First-principles data

La5NiIn2 (space group Pbam, no. 55) / r2SCAN meta-GGA / (ρλ)_max (worst transport axis): 36.3 ×10⁻¹⁶ Ω m²
Lu6Ni2Sn (space group Immm) / r2SCAN meta-GGA / minimum Ni–Ni interatomic distance: 2.45 angstrom / nearest-neighbour bond length d(Lu–Ni): 2.65 angstrom / nearest-neighbour bond length d(Lu–Sn): 3.00 angstrom
C12H12BF2N3O (space group P-1, no. 2) / r2SCAN+rVV10 / hole effective mass at 9 degrees from the crystallographic a direction: 2.4 m0 / effective mass of holes at 16° to the c-axis: 13 m0
YInO3 (yttrium indium oxide) (space group R-3c, no. 167) / r2SCAN meta-GGA / r2SCAN band gap before spin-orbit correction: 3.46 eV [experiment: YInO3 (P63cm): band gap = 3.8 eV (powder, diffuse reflectance edge)]
Cs2SnTeS2 (space group C2/m, no. 12) / r2SCAN+rVV10 / cell volume per atom: 39 Å³/atom
CrPuO3 (space group Pnma) / r2SCAN+U / electron density-of-states effective mass: 1.7 m0 / 300 K effective density of conduction-band states NC: 5.7e+19 cm^-3 / energy offset of the next same-spin conduction band: 0.15 eV / opposite-spin CB edge relative to the overall CB minimum: 0.54 eV / effective mass of holes: 6.3 m0 / m*_DOS,h: 4.8 m0
Ti11Sb5 (space group I422, no. 97) / r2SCAN meta-GGA / DOS(EF): 0.90 per eV per atom
C6H17NO2P2 (space group P-1, no. 2) / r2SCAN+rVV10 / mean Bader effective charge QB of C: -0.62 e / mean Bader effective charge QB of H: 0.09 e / mean Bader effective charge QB of P: 3.21 e / mean Bader effective charge QB of O: -1.54 e / mean Bader effective charge QB of N: -1.08 e
CsNdCr2O8 (space group P2/c) / r2SCAN meta-GGA / hole effective mass along c: 4.7 m0 / hole effective mass perpendicular to the bc plane: 39 m0 / hole effective mass along b: 44 m0
CaMo2O4 (space group Fd-3m, no. 227) / r2SCAN+U / C11: 164 GPa / C12: 140 GPa / C44: 41.3 GPa
Pd6Zn3In (space group P21/m, no. 11) / r2SCAN meta-GGA / ωp: 5.35 eV / rms electron group velocity at EF: 7.86 ×10⁵ m/s / product of electrical resistivity ρ and carrier mean free path λ: 14.0 ×10⁻¹⁶ Ω m² / smallest intraband plasma frequency: 4.76 eV / plasma frequency along the direction where it is highest: 6.08 eV / best-axis ρλ: 11.0 ×10⁻¹⁶ Ω m²
Ag5Al4 (space group C2/m, no. 12) / r2SCAN meta-GGA / cell volume per atom: 16 Å³/atom